Computed values

formula  symmetry  system  method  remark  result  lab value
orthorhombic C₂Cl₄N₃P  Cmcm, orthorhombic  biaxial ε∥ = -1.5%, (010) plane  HISS  -  calculated smallest direct gap 5.480 eV  -
SrTiP2O8  C2/c  -  mBEEF  -  calculated smallest direct gap 3.277 eV  -
triclinic Si₃Ge₅O₁₆  P1, triclinic  -  DFT-HSE06  -  calculated smallest direct gap 6.083 eV; hole mass (harmonic mean over directions) 3.499 m_e  -
triclinic C₆H₁₂N₂PdS₄  P1̄, triclinic  -  optB88-vdW  -  calculated smallest direct gap 2.270 eV  -
orthorhombic ScAgHfSe₄  Imma, orthorhombic  -  revPBE0  -  calculated smallest direct gap 1.835 eV  -
Na2UO4  Pbam  +3% shear strain between [010] and [100]  DD-r²SCANH+SOC  -  calculated smallest direct gap 4.863 eV  -
rhombohedral GeBiTe₃  R3̄, rhombohedral  constrained to the SiBiTe₃ lattice  HSE06+D3  -  calculated smallest direct gap 1.005 eV  -
chalcopyrite MgSiP₂  -  +1% [100] uniaxial strain, lateral dimensions fixed  DD-PBE0  -  calculated smallest direct gap 1.917 eV; median energy of the optical transitions 5.301 eV  unstrained MgSiP2 (chalcopyrite, I-42d): band gap 2.34 eV (UV-vis-NIR transmittance)
orthorhombic Ca₂Sn  -  -  DFT-HSE06  -  calculated smallest direct gap 0.400 eV  band gap 0.9 eV (298 K, from conductivity slope or optical absorption edge, not stated which)
rhombohedral Sc₃InAlN₅  R3m, rhombohedral  -  MS2  -  calculated smallest direct gap 1.971 eV  -
Mg2Hg2SSe3  R3m  -  DFT-r2SCAN  -  calculated smallest direct gap 0.433 eV  -
orthorhombic YBr₃  Pmmn, orthorhombic  -  DFT-HSE06  -  calculated smallest direct gap 4.453 eV  -
monoclinic Rb₄Te₃Se  Pm, monoclinic  (001) in-plane biaxial strain of +3%, no out-of-plane cell relaxation  DFT-HSE06  -  calculated smallest direct gap 1.851 eV; hole mass (harmonic mean over directions) 0.761 m_e; energy relative to the unstrained cell 4.657 meV/atom; mean in-plane stress, positive in tension 0.592 GPa  -
GaAl3P3Bi  R3m  -  HISS+SOC  -  calculated smallest direct gap 0.755 eV; hole mass (harmonic mean over directions) 0.229 m_e; shear modulus (Hill average) 47.47 GPa; Young's modulus (Hill average) 119.0 GPa; elastic constant C11 150.7 GPa; elastic constant C12 48.47 GPa  -
triclinic C₁₆H₁₂O₂Se₉  P1̄, triclinic  -  HSE06+D3(BJ)  -  calculated smallest direct gap 1.944 eV; hole mass (harmonic mean over directions) 2.012 m_e  -
orthorhombic ZnGeP₂  Aem2, orthorhombic  -  DFT-HSE06  -  calculated smallest direct gap 1.030 eV  ZnGeP2 (I-42d): smallest direct gap 2.39 eV (300 K, reflectance spectra)
Mg2Cd2ZnS5  Imm2  -  r²SCAN0  -  calculated smallest direct gap 4.090 eV; median energy of the optical transitions 8.618 eV  -
monoclinic Pb₂HgTe₂Cl₂  C2/m, monoclinic  -  DFT-HSE06  doubtful: it relaxed to a cell whose proportions differ from the given one's by over 8%  calculated smallest direct gap 2.119 eV  -
monoclinic BaSrTiS₄  P2₁/m, monoclinic  -  DFT-HSE06  -  calculated smallest direct gap 3.242 eV  -
monoclinic Rb₂InGaAs₂O  Cm, monoclinic  under 2 GPa  r²SCAN-L  -  calculated smallest direct gap 1.361 eV  -
rhombohedral ZnHfO₃  R3̄, rhombohedral  -  DD-RSH-CAM  -  calculated smallest direct gap 7.167 eV  -
rhombohedral GaAl₃BP₅  R3m, rhombohedral  biaxial ε∥ = -1%, (101̄0) plane  GW (G0W0@PBEsol)  -  calculated smallest direct gap 1.724 eV  -
trigonal MoCl₆  P3̄1m, trigonal  under 1 GPa  HSE06+D3  -  calculated smallest direct gap 1.890 eV  -
rhombohedral Cs₂InBiI₆  R3̄, rhombohedral  -  DFT-PBEsol  -  calculated smallest direct gap 0.483 eV  -
Nb2MoO8  Cmm2  -3.6% uniaxial strain along [010]  DFT-r2SCAN  -  calculated smallest direct gap 2.172 eV  -
monoclinic C₃HClTe₃  P2₁/c, monoclinic  -  GW (G0W0@HSE06)  -  calculated smallest direct gap 2.108 eV  -
orthorhombic Li₂HgSnS₂Se₂  Fmm2, orthorhombic  -  GW (G0W0@r²SCAN)  -  calculated smallest direct gap 2.310 eV  -
scheelite-type BaWO4  I41/a  +2.25% shear strain between [001] and [110]  r²SCANh  -  calculated smallest direct gap 6.134 eV  -
rhombohedral ScTlSe₂  R3̄m, rhombohedral  -  WC  -  calculated smallest direct gap 1.064 eV  -
orthorhombic CsNa₂As  Pmmn, orthorhombic  -  DFT-PBEsol  -  calculated smallest direct gap 0.255 eV  -
β-Lu₂Si₂O₇  -  -  r²SCAN50  -  calculated smallest direct gap 9.848 eV  optical gap 7.15 eV (10 K, exciton peak in synchrotron VUV luminescence excitation)
tetragonal Na₂ZnSnSe₄  I4̄2m, tetragonal  under 2 GPa  WC  -  calculated smallest direct gap 1.358 eV  -